Within SevenNet-l3i5 (machine-learned potential), ordered Ge0.5Si0.5O2 (space group #20) is found to have an energy of formation of -2.2 eV per atom.
gamma-Ge3N4 (space group #227) was studied in GGA-PBE, where its static permittivity equals 16. Measurements on Ge3N4 (phase not stated) find a static permittivity of 6.5 (film).
Sn2CGe (space group #186) was studied in optB86b-vdW, where its density of states within about 0.2 eV of the Fermi level equals 0.219 states/eV per atom.
Ti2TaRu3 (space group P4/mmm) was studied in GGA-PBE, where its density of states within about 0.2 eV of the Fermi level equals 0.515 states/eV per atom.
ordered Ge0.25Si0.75 (space group #156) (-2.4% (0001) biaxial strain) was studied in GFN1-xTB (tight binding) (remark: without LO-TO splitting), where its top optical phonon equals 478 cm⁻¹. Experimentally, Ge0.25Si0.75 (diamond-type random alloy, Fd-3m) has a highest zone-centre phonon of 502 cm⁻¹ (film, 300 K, Raman scattering).
Within r²SCAN, Ag2Cu3Se4 (space group #215) (remark: doubtful) is found to have a density of states within about 0.2 eV of the Fermi level of 0.736 states/eV per atom.
AgAlS2 (space group R3m) was studied in PET-MAD-S 1.6 (machine-learned potential), where its energy relative to the I-42d structure equals 81.50 meV/atom.
TiCo (space group #221) (+1.5% (001) biaxial strain) was studied in LDA (remark: doubtful), where its net moment equals 0.0 μB per atom.
YInGa2O6 (space group P-3m1) was studied in GGA-PBEsol, where its lattice constant a equals 3.415 Å, its lattice constant c equals 11.81 Å, its density equals 6.112 g/cm³, its mean distance to the nearest neighbour equals 1.992 Å, its shortest distance from Ga to its first shell of neighbours equals 1.915 Å and its longest distance from Ga to its first shell of neighbours equals 1.972 Å.
β-Mg3As2 (space group P-3m1) was studied in GGA-PBEsol, where its elastic Debye temperature equals 327.0 K.
Within SevenNet-l3i5+D3(BJ) (machine-learned potential), B8 BaO (uniaxial strain ε = -1.6% along [1-100]) is found to have an energy relative to the unstrained cell of 1.327 meV/atom and a uniaxial stress, positive in tension of -1.260 GPa.
h-TiAl2 was studied in EAM (force field), where its volume equals 17 Å³ per atom. When it is measured, the volume is 16.09 Å³/atom (diffraction).